DFT results

## orthorhombic CaHg2Cd2S5 in Imm2, No. 44
PET-OMAD-S (machine-learned potential) results
remark: without LO-TO splitting
highest Γ-point phonon frequency: 321 cm^-1

## rhombohedral ordered In0.2Ga0.8Sb in R3m, No. 160
r²SCAN results
remark: without LO-TO splitting
highest Γ-point phonon frequency: 221 cm^-1

## trigonal In3Al3P2Sb4 in P3m1, No. 156, at 6 GPa
PET-OMAD-S (machine-learned potential) results
remark: without LO-TO splitting
highest Γ-point phonon frequency: 450 cm^-1

## MgLa2SiO6 in R-3
PBEsol results
remark: without LO-TO splitting
highest Γ-point phonon frequency: 756 cm^-1

## gamma-GeTe in Pnma, +1% biaxial strain in the (001) plane
rVV10 results
remark: without LO-TO splitting
highest Γ-point phonon frequency: 142 cm^-1
experiment: unstrained GeTe (R3m): highest zone-centre phonon = 123 cm⁻¹ (Raman)

## orthorhombic Au3Cu5 in Cmmm, No. 65, +2.4% biaxial strain in the (001) plane
MACE-MPA-0 (machine-learned potential) results
remark: without LO-TO splitting
highest Γ-point phonon frequency: 187 cm^-1

## trigonal Mg2SiO4 in P-3m1, No. 164, +3% biaxial strain in the (0001) plane, other dimensions held
r2SCAN+D3(BJ)-ATM results
remark: without LO-TO splitting
highest Γ-point phonon frequency: 964 cm^-1
experiment: unstrained Mg2SiO4 (spinel, Fd-3m): highest zone-centre phonon = 837 cm⁻¹ (powder, micro-Raman)

## CdIn2GeN4 in I-42m
PBEsol results
remark: without LO-TO splitting
highest Γ-point phonon frequency: 688 cm^-1

## normal spinel Zn2SnO4 in Fd-3m, on the lattice of Zn2PbO4
PBEsol+U+SOC results
remark: without LO-TO splitting
highest Γ-point phonon frequency: 634 cm^-1
experiment: unstrained Zn2SnO4 (inverse spinel, Fd-3m): highest zone-centre phonon = 667 cm⁻¹ (ceramic, 300 K, Raman spectroscopy)

## monoclinic Mg2AgZn2Hg in C2/m, No. 12, +1.5% biaxial strain in the (001) plane
PBEsol results
remark: without LO-TO splitting
highest Γ-point phonon frequency: 244 cm^-1

## rhombohedral ordered Mg0.75Hg0.25Se in R-3m, No. 166
PBEsol results
remark: without LO-TO splitting
highest Γ-point phonon frequency: 312 cm^-1

## ZrAgSn in F-43m
HSE06 results
remark: without LO-TO splitting
highest Γ-point phonon frequency: 180 cm^-1

## trigonal Hg3SSe2 in P3m1, No. 156
Stillinger-Weber (force field) results
remark: without LO-TO splitting
highest Γ-point phonon frequency: 338 cm^-1

## tetragonal CaYPt2 in P4/mmm, No. 123, -1.5% uniaxial strain along [001]
r²SCAN results
remark: without LO-TO splitting
highest Γ-point phonon frequency: 242 cm^-1

## hexagonal LaRhAs in P63/mmc, No. 194
r²SCAN results
remark: without LO-TO splitting
highest Γ-point phonon frequency: 227 cm^-1

## trigonal GaAl5PAs5 in P3m1, No. 156
HSE06 results
remark: without LO-TO splitting
highest Γ-point phonon frequency: 446 cm^-1

## monoclinic Y6Ge3Se2S in C2/m, No. 12, +1.5% biaxial strain in the (001) plane, other dimensions held
PBEsol results
remark: without LO-TO splitting
highest Γ-point phonon frequency: 214 cm^-1

## tetragonal MgCoGe in P4/nmm, No. 129, +1.5% biaxial strain in the (001) plane, other dimensions held
HISS results
remark: without LO-TO splitting
highest Γ-point phonon frequency: 303 cm^-1

## rhombohedral ordered MgSe0.5Te0.5 in R-3m, No. 166, at 4 GPa
r²SCAN results
remark: without LO-TO splitting
highest Γ-point phonon frequency: 327 cm^-1

## orthorhombic VFeRhPt in Pmmm, No. 47
r²SCAN results
remark: doubtful; without LO-TO splitting
highest Γ-point phonon frequency: 220 cm^-1

## tetragonal AgCuAsO4 in I-4, No. 82, +4.5% shear strain between [100] and [001]
PBEsol results
remark: without LO-TO splitting
highest Γ-point phonon frequency: 744 cm^-1

## orthorhombic ordered HgS0.5Se0.5 in Pmn21, No. 31
PBEsol results
remark: without LO-TO splitting
highest Γ-point phonon frequency: 258 cm^-1

## Ti2SiC in P4/mmm, -1% uniaxial strain along [100]
LDA results
remark: without LO-TO splitting
highest Γ-point phonon frequency: 569 cm^-1

## orthorhombic BaIBr in Pnma, No. 62
r2SCAN+D3(BJ) results
remark: without LO-TO splitting
highest Γ-point phonon frequency: 125 cm^-1